First-principles data

compound; symmetry; system; theory; remark; result; experiment
Hf2GeO6; No. 164; -; DFT-PBE; -; formation energy -2.61 eV atom⁻¹; -
hafnium titanium vanadium oxide HfTi2VO8; No. 3; -; DFT-PBE; -; max. atomic spin moment ms 0.907 μ_B; -
ordered Hf0.5Ti0.5O2; No. 8; ε_[010] = +2%, uniaxial; DFT-PBE; -; "a-axis length 12.79 Å; b 3.973 Å; cell length c 6.783 Å; calculated density 5.850 g cm⁻³; mean NN distance 1.919 Å; shortest bond length from O to its first coordination sphere 1.739 Å"; unstrained Hf0.5Ti0.5O2 (Pbcn): density = 7.21 g/cm³
ordered NiSi0.25Ge0.75; No. 11; -; DFT (LDA); -; theoretical E_gap 0.00 eV; -
Sb2O3; Fdd2; on the lattice of Au2O3; revTPSS; -; theoretical minimum direct band gap 0.888 eV; unstrained Sb2O3 (Pccn): band gap = 3.32 eV (powder, UV-Vis diffuse reflectance)
Ta2Re2SeTe7; No. 156; -; PET-OMat-S (machine-learned potential); doubtful: it includes the strain energy of another functional's geometry; formation energy -0.11 eV atom⁻¹; -
SnGeO2; P4/nmm; +0.75% biaxial strain in the (001) plane; rev-vdW-DF2; -; theoretical E_gap 1.00 eV; -
MgZnO2; Pmn21; +1% biaxial strain in the (001) plane; DFT-PBEsol; -; ε(0) 7.4; -
ordered CdTe0.75Se0.25; No. 215; +1.5% equibiaxial strain in (111); HSE06@PBE; -; theoretical E_gap 1.27 eV; -
In2GaAlSb4; P3m1; -; DFT-PBEsol; without LO-TO splitting; ω_max(Γ) 307 cm⁻¹; -
lanthanum yttrium aluminum oxide LaYAl2O6; No. 121; -0.5% equibiaxial strain in (001); SevenNet-0 (machine-learned potential); -; "strain-induced change in total energy 0.502 meV/atom; average of the two in-plane principal stresses (tension taken as positive) -1.510 GPa"; -
CdHgZn3Se5; Imm2; -; DFT-PBE; -; hole eff. mass (directional harmonic avg.) 0.118 m_e; -
copper sulfide CuS; No. 225; -; WC; doubtful: it includes the strain energy of another functional's geometry; energy per atom referenced to the P42/mmc structure 1.44 meV/atom; -
GeC; No. 8; under uniaxial strain of +2.4% in the [010] direction, other dimensions fixed; DFT-PBEsol; -; "mean NN distance 1.861 Å; shortest bond length from Ge to its first coordination sphere 1.947 Å; largest Ge–ligand distance in the first coordination shell 2.556 Å"; -
FeMn2CSn; P4/mmm; at 2 GPa; DFT-r2SCAN; -; "near-Fermi-level density of states (DOS, window half-width ≈ 0.2 eV) 0.600 states/eV per atom; electron spin polarization in an energy window around EF -9.67 %; max. atomic spin moment ms 3.446 μ_B"; -
Pb2GaSbO6; No. 123; -; PET-MAD-S 1.6 (machine-learned potential); -; "VRH shear modulus G 92.25 GPa; Young's modulus E in the Hill approximation 233.6 GPa; elastic stiffness constant C11 313.5 GPa; elastic stiffness constant C12 104.8 GPa; elastic stiffness constant C13 104.2 GPa; elastic stiffness constant C33 253.0 GPa"; -